First-principles data

formula	symmetry	system	theory	remark	result	experimental value
V7Os6C8	P6/m	-	GGA-PBE	-	maximum site-projected spin moment 0.000 Bohr magnetons	-
MnFe2Au	Pmm2	-	LDA	not the ground state	DOS within ~0.2 eV of E_F 0.970 states/eV per atom; Fermi velocity averaged over the Fermi surface 2.570 10⁵ m/s; spin polarization near the Fermi level -43.88 %; maximum site-projected spin moment 3.409 Bohr magnetons	-
ordered Ge1.5Si1.5N4	C2	under uniaxial strain of -1% in the [001] direction	GGA-PBEsol	-	first-shell Ge bond distance (max.) 1.862 Å; mean strain normal to the load axis 0.353 %	-
WReSe3Te	P3m1	-	LDA	-	net spin moment 0.0 Bohr magnetons per atom	-
HfZrVN3	P-3m1	-	MACE-MPA-0 (machine-learned potential)	-	G_VRH 113.8 GPa; VRH Young's modulus 296.8 GPa; C11 400.0 GPa; C12 173.8 GPa; C13 187.9 GPa; C33 375.5 GPa	-
ordered Ge0.75Si0.25	P-6m2	-	Tersoff (force field)	-	mean atomic volume 22 Å3/atom	-
BiSbI6	-	isolated sheet, -2% uniaxial strain along the shortest lattice vector	GGA-PBE	doubtful	hole conductivity effective mass (directional harmonic mean) 2.298 mₑ	-
V2STe2	P-6m2	ferromagnetic	HSE	-	computed E_gap 0.0 eV	-
Na3InF6	Fm-3m	-	LDA	doubtful	hole conductivity effective mass (directional harmonic mean) 2.639 mₑ	-
MnAu2	I4/mmm	at 10 GPa	GGA-PBEsol	-	net spin moment 1.3 Bohr magnetons per atom	MnAu2 (tetragonal, I4/mmm) at ambient pressure: saturation moment per atom 1.13 μB (in a saturating field, field-induced ferromagnetic state, fields up to 300 kOe, pulsed-field magnetization)
PdAuAgBi	R-3m	-	GGA-PBE	-	density 13.00 g cm⁻³; avg. NN distance r_NN 2.935 Å; unit-cell edge length a 4.806 Å; cell length c 23.77 Å; average Bi-site bond length (8 nearest neighbors) 2.952 Å	-
Pb	Im-3m	-	r²SCAN	-	mean atomic volume 31 Å3/atom	Pb (Fm-3m): volume 30.32 Å³/atom (diffraction)